Computed values

According to r²SCAN, Na2O7Si2Zn2 (C2, monoclinic) has a net moment of 0.00 μB per atom.
Experimentally, BFe (Pnma) has a formation enthalpy of -17 kcal/mol (298 K). At the r²SCAN level, beta-BFe (Pnma, orthorhombic) shows an energy of formation of -0.25 eV per atom.
At the r2SCAN+U+rVV10 level, CaMn2O4 (I41/a, tetragonal) shows an energy of formation of -2.41 eV per atom.
According to HSE06, Mg2Al2Se5 (P-3m1) has a theoretical band gap of 2.14 eV.
According to r²SCAN, CCl3NOTl4 (Cm, monoclinic) has an energy of formation of -0.89 eV per atom.
In experiments on LiS2Ti (P-3m1), the volume is 16.03 Å³/atom (diffraction). At the HSE06 level, O1-LiS2Ti shows a volume of 16.5 Å³ per atom.
According to PBE, YAuGe (P63/mmc) has a density of 9.17 g/cm³, a cohesive energy of 4.47 eV/atom and a states at Fermi level of 0.39 per eV per atom.
According to r²SCAN, B4Ge2Mo5Ti5 (I4, tetragonal) has a volume of 13.0 Å³ per atom.